Computed values

When AgY2Zn8In in Pmmm is calculated with PET-MAD-S 1.6 (machine-learned potential), the E$_{f}$ is -0.34 eV atom⁻¹.
We ran DFT-PBEsol on monoclinic MnFe$_{3}$Ni$_{4}$ in No. 10 and found that its net spin moment is 1.48 Bohr magnetons per atom.
In experiments on unstrained PtFe (P4/mmm), the ordered moment is 2.8 μB (for Fe). We ran DFT (LDA) on cubic PtFe in No. 221 (at the lattice parameters of NiFe) and found that its N(E) within ~0.2 eV of E$_{F}$ is 1.317 states/eV per atom, its Fermi velocity averaged over the Fermi surface is 4.126 10⁵ m/s, its spin polarization around the Fermi energy is -32.78 % and its largest local magnetic moment (spin contribution) is 1.845 μ_B.
In the lab, unstrained GeO2 (rutile-type, P42/mnm) shows a highest zone-centre phonon of 873 cm⁻¹ (300 K, micro-Raman spectroscopy). When rutile germanium(IV) oxide in No. 136 (+1.6% isotropic strain within the (001) plane) is calculated with MACE-MPA-0 (machine-learned potential) (remark: without LO-TO splitting), the highest phonon wavenumber at q = 0 (without LO–TO splitting) is 752 cm-1.
We ran DFT-PBEsol on Sr₂RuSnO₆ in P4/mmm, No. 123 (remark: not the ground state; doubtful) and found that its spin polarization around the Fermi energy is 2.39 %.
When orthorhombic RuNi$_{3}$Si$_{8}$ in No. 65 is calculated with DFT (r2SCAN) (remark: doubtful: it includes the strain energy of another functional's geometry), the E$_{f}$ is -0.36 eV atom⁻¹.
We ran DFT-PBE on LuVO4 in P21 and found that its E$_{f}$ is -2.76 eV atom⁻¹.
When TiMoN in P3m1 (on the lattice of TiMoC) is calculated with DFT (LDA), the N(E) within ~0.2 eV of E$_{F}$ is 0.437 states/eV per atom and the Fermi velocity averaged over the Fermi surface is 4.823 10⁵ m/s.
We ran DFT-PBE on orthorhombic PtCo$_{2}$Al$_{6}$ in No. 71 (at the lattice parameters of PtCo$_{2}$Si$_{6}$) and found that its N(E) within ~0.2 eV of E$_{F}$ is 0.536 states/eV per atom.
We ran MACE-MPA-0 (machine-learned potential) on hexagonal Mn$_{6}$IrPd in No. 187 and found that its E$_{f}$ is -0.08 eV atom⁻¹.
When orthorhombic ZrNiGe$_{2}$ in No. 71 is calculated with DFT-PBE, the D$_{calc}$ is 7.139 g/cm³, the avg. NN distance r$_{NN}$ is 2.476 Å, the unit-cell parameter a is 3.992 Å, the b-axis lattice constant is 5.421 Å, the cell parameter along the c axis is 6.345 Å and the average nearest-neighbor distance at the 4-coordinate Ni site is 2.394 Å.
We ran DFT (r2SCAN) on trigonal ordered WSe$_{0.5}$Te$_{1.5}$ in No. 156 (remark: doubtful: it includes the strain energy of another functional's geometry) and found that its E$_{f}$ is -0.17 eV atom⁻¹.
When a free-standing 2D crystal of ordered Cd$_{0.5}$Zn$_{0.5}$Cl$_{2}$ is calculated with DFT-PBE, the lowest zone-center optical phonon frequency (negative if imaginary) is 58.18 cm-1.
When tetragonal La$_{2}$Pd$_{3}$IrGa$_{4}$ in No. 99 is calculated with AM05, the N(E) within ~0.2 eV of E$_{F}$ is 0.838 states/eV per atom.
We ran PET-OMat-S (machine-learned potential) on monoclinic Co$_{3}$Pd$_{4}$Ni$_{3}$ in No. 8 (remark: without LO-TO splitting) and found that its highest phonon wavenumber at q = 0 (without LO–TO splitting) is 268 cm-1.
When tetragonal ordered Zr$_{0.25}$Ti$_{0.75}$O$_{2}$ in No. 115 (+1.2% isotropic strain within the (001) plane) is calculated with GFN1-xTB (tight binding), the elastic strain energy is 1.641 meV atom⁻¹ and the average in-plane stress (σ$_{xx}$ + σ$_{yy}$)/2 (tensile > 0) is 1.989 GPa.